Calculated properties

Experimentally, Si (P63/mmc) has a highest zone-centre phonon of 516 cm⁻¹ (4-layer polytype, powder, Raman at room temperature). At the HSE12 level, hexagonal diamond silicon (remark: without LO-TO splitting) shows a top optical phonon of 531 cm-1.
At the PET-MAD-S 1.6 (machine-learned potential) level, InGa2AlP4 [P-42m] shows a mean lattice thermal conductivity at 300 K of 37.69 W/(m K), a lattice thermal conductivity across the c axis at 300 K of 37.29 W/(m K), a lattice thermal conductivity along the c axis at 300 K of 38.49 W/(m K) and a mean lattice thermal conductivity at 300 K with a single isotope of each element of 38.46 W/(m K).
At the DFT-PBEsol level, AlB<sub>4</sub>N<sub>5</sub> [#160] shows a birefringence (extraordinary less ordinary index) of 0.011.
At the DFT-PBEsol level, FrMnBr<sub>3</sub> [#194] (remark: not the ground state) shows a mean electron mass of 1.37 m_e.
According to DFT-PBEsol, CaLaZn<sub>4</sub> [#44] has a bulk modulus of 55 GPa.
At the SG4 level, NiAs-type PtSn (remark: without LO-TO splitting) shows a top optical phonon of 194 cm-1.
According to DFT (r2SCAN), Sr<sub>4</sub>PbS<sub>5</sub> [#139] (remark: without LO-TO splitting) has a top optical phonon of 257 cm-1.
At the DFT-PBEsol level, NaAuSe<sub>2</sub> [#12] shows a density of states within about 0.2 eV of the Fermi level of 0.130 states/eV per atom, a shear modulus (Hill average) of 12.68 GPa, a Young's modulus (Hill average) of 33.81 GPa, a Poisson's ratio (Hill average) of 0.333, a longitudinal speed of sound in a polycrystal of 2.889 km/s and a transverse speed of sound in a polycrystal of 1.444 km/s.
According to DFT-PBEsol, Ca<sub>2</sub>Os<sub>2</sub>Ge<sub>2</sub>C [#12] has a density of states within about 0.4 eV of the Fermi level of 0.360 states/eV per atom.
At the optB88-vdW level, WIrTiAl [#216] shows an energy of formation of -0.3 eV/atom.
According to rVV10, Tl<sub>3</sub>SeCl [#12] (remark: without LO-TO splitting) has a top optical phonon of 141 cm-1.
At the DFT (r2SCAN) level, Pb<sub>4</sub>Zn<sub>2</sub>S<sub>3</sub>Se<sub>3</sub> [#156] shows a mean electron mass of 0.69 m_e.
At the PBEsol+U level, Zn<sub>2</sub>SnS<sub>4</sub> [#121] shows a mean electron mass of 0.24 m_e.
According to DFT-PBEsol, LaGe<sub>2</sub>NbO<sub>8</sub> [#82] has a volume of 11 Å³/atom.
At the hybrid DFT (HSE06) level, In2GaAl2Sb5 [R3m] (at 1 GPa) shows a calculated band gap of 0.6 eV.
At the MACE-MPA-0 (machine-learned potential) level, Ca<sub>2</sub>Co<sub>3</sub>Cu [#166] (same cell size and shape as Ca<sub>2</sub>Co<sub>3</sub>Au) (remark: without LO-TO splitting) shows a top optical phonon of 189 cm-1.